Computed values

According to MACE-MPA-0 (machine-learned potential), the (001) surface of C54 TiSi2 [Fddd] (6.4 Å film) has a γ_surf of 1.75 J/m^2.
According to GGA-PBEsol, a nanosheet of W₃Se₅S (remark: doubtful) has an electron affinity (EA) of 3.45 eV.
According to GGA-PBEsol, ZnTlGaO₄ [R3m] has a unit-cell edge length a of 3.384 angstrom, a cell parameter along the c axis of 25.95 angstrom, a ρ of 7.814 g cm⁻³, an average nearest-neighbor distance of 1.998 angstrom and a shortest interatomic distance of 1.934 angstrom.
According to GGA-PBEsol, a (100) slab of TiGa₃ (ca. 8 Å thick, outermost gallium exchanged for silicon) has a density of states within about 0.2 eV of the Fermi energy of 0.454 states/eV per atom.
According to GGA-PBEsol, a neutral O vacancy (V_{O}) in NaOH [Pbcm] (24 atoms per supercell) has a mean radial displacement of the defect's first coordination shell (positive outward) of -1.110 angstrom and a maximum host-atom displacement of 1.120 angstrom.
According to r²SCAN, GeSi₂ [C2/c] (remark: doubtful: it includes the strain energy of another functional's geometry) has an E_f of 0.03 eV/atom.
At the SevenNet-l3i5+D3(BJ) (machine-learned potential) level, a nanosheet of 1T-SnSe₂ [P3̄m1] (2 ML) shows a cleaving energy of 0.34 J/m^2.
According to r2SCAN+D3(BJ), neutral Ga on the In site (Ga_{In}) in InGaP₂ [P3m1] (36-atom host supercell, chemical potentials taken from the elemental phases) (remark: doubtful: it includes the strain energy of another functional's geometry) has a defect formation energy of -0.34 eV.
According to RPBE, Pb substituting for Al in MgScAlO4 [R3m] (1 in 4) (remark: doubtful: it includes the strain energy of another functional's geometry) has a substitution energy E_sub of 7.04 eV.
At the GGA-PBEsol level, the (0001) surface plane of Pt₂Ga₃ [P3̄m1] (thickness t = 15.8 Å) shows an average nearest-neighbor distance of 2.554 angstrom, a film thickness (nucleus to nucleus) of 14.06 angstrom and a shortest interatomic distance of 2.491 angstrom.
According to GGA-PBEsol, a neutral Si self-interstitial (Siᵢ) in Mg₆SiGe₂ [Immm] (36 atoms per supercell) has a maximum host-atom displacement of 0.117 angstrom.
In experiments on HfSiO4 (amorphous), the band gap is 6.0 eV. According to LDA, HfSiO4 [Cmmm] has a calculated bandgap energy of 1.76 eV.
According to LDA, the (110) surface plane of Ti₂CN [P4/mmm] (thickness t = 6.4 Å) (remark: doubtful: it includes the strain energy of another functional's geometry) has a γ_surf of 1.86 J/m^2.
According to GGA-PBE, a sheet of 1T-PtSe2 [P-3m1] (2 layers) has a valence band maximum below the vacuum level of 4.80 eV.
According to LDA, the (112̄0) surface plane of GaAl₄Sb₅ [R3m] (thickness t = 6.6 Å) has a valence band maximum below the vacuum level of 4.92 eV.
According to MACE-MPA-0 (machine-learned potential), a neutral Zr vacancy (V_{Zr}) (4-fold site) in HfZr₂TiO₈ [I4̄] (24-atom host supercell, chemical potentials taken from the elemental phases) has a defect formation energy of 15.24 eV.
Measurements on the (100) surface of Ga2O3 (C2/m) find an electron affinity of 4 eV (single crystal, (100) face, photoemission spectroscopy). At the revPBE level, the (100) surface plane of beta-Ga₂O₃ [C2/m] (thickness t = 11.9 Å) shows an electron affinity (EA) of 4.54 eV.
At the r²SCAN level, SrCu₂Sb₂ [P4/nmm] shows a density of states within about 0.4 eV of the Fermi energy of 0.282 states/eV per atom.
At the PET-MAD-S 1.6 (machine-learned potential) level, Ge₃C [P3m1] (remark: without LO-TO splitting) shows a top zone-centre optical mode of 620 1/cm.
According to GGA-PBE, Mg4CdO5 [R-3m] has a volume per atom of 10.4 Å³ per atom.
At the AM05 level, P at the O position (P_{O}) (next to 1 Cu and 3 Ga) in InCuGa₂O₄ [P6̄m2] (1-in-16 replacement) shows a calculated ε(lowest unoccupied) − ε(highest occupied) of 0.000 eV.
At the GGA-PBE level, the (100) surface plane of Cd₂ZnS₃ [I4̄m2] (thickness t = 4.1 Å) shows an electron affinity (EA) of 3.79 eV.
According to PET-MAD-S 1.6 (machine-learned potential), Ti2Al2CN [Imm2] has a lowest zone-centre optic mode frequency (negative when imaginary) of 190.8 1/cm.
At the GGA-PBE level, neutral Cr on the P site (Cr_{P}) (next to 1 Nb, 8 P and 5 W) in NbW₂CrP₂ [P4mm] (24 atoms per supercell) shows a density of states within about 0.4 eV of the Fermi energy of 0.611 states/eV per atom, a degree of spin polarisation around EF of 6.06 %, a total magnetization of the cell of 2.32 Bohr magnetons and a maximum local spin moment of 2.099 Bohr magnetons.